Computed values

HTaO₃ (space group R-3c) was studied in vdW-DF2, where its volume equals 9.5 A^3/atom.

LaLuS₃ (space group P2₁/m) was studied in PBE, where its lowest optical phonon frequency at Γ (imaginary shown as negative) equals 53.02 cm^-1.

Within PBEsol, CrFeB₈ (space group P2/m) is found to have a volume of 7.2 A^3/atom.

Within r²SCAN, HfSiC₂ (space group P6₃mc) (+1.5% (10-10) biaxial strain, out-of-plane dimension fixed) is found to have a static dielectric constant of 17.0.

CuGaAsCl (space group I2₁2₁2₁) (biaxial ε_∥ = -2.4%, (100) plane) was studied in PBE, where its maximum first-shell bond length around gallium equals 2.614 Å and its out-of-plane strain ε_⊥ for the (100) orientation equals 2.350 %.

Within rev-vdW-DF2, CdCl2-type nickel dichloride (biaxial ε_∥ = -2%, (0001) plane) is found to have a highest spin magnetic moment among all atomic sites of 1.414 μ_B, an E_strained − E_unstrained of 6.770 meV atom⁻¹ and a mean in-plane stress σ_∥ (positive = tensile) of -2.575 GPa. Experimentally, unstrained NiCl2 (R-3m) has an ordered moment of 2.11 μB (for Ni).

Al₂GaNAs₂ (space group P3m1) was studied in PBE, where its calculated E_g equals 0.00 eV.

orthorhombic dicalcium silicide ([010] axis strained uniaxially by -2%) was studied in r²SCAN, where its E_strained − E_unstrained equals 2.154 meV atom⁻¹ and its σ (uniaxial, tension positive) equals -1.222 GPa.

A two-dimensional structure of HfPtS₂Se₂ (biaxial strain ε_∥ = +0.8%) was studied in PBEsol, where its m_e* equals 0.42 m0.

Ni2AgSn (space group Fm-3m) was studied in optB88-vdW, where its total DOS at the Fermi energy equals 0.592 states/eV per atom and its average band velocity magnitude at E_F equals 5.977 10⁵ m/s.

Within PBE, ordered AlP₀.₂As₀.₈ (space group R3m) (biaxial ε_∥ = +3%, (0001) plane) is found to have a lattice parameter along the a axis of 4.141 Å, a c of 48.56 Å, a mass density of 3.216 g/cc, a mean nearest-neighbour distance of 2.465 Å, a minimum first-shell coordination distance d_min of P of 2.389 Å and a maximum first-shell bond length around phosphorus of 2.490 Å.

Within SCAN, B2 VMn is found to have a volume of 11.7 A^3/atom. Experimentally, it has a volume of 12.19 Å³/atom (diffraction).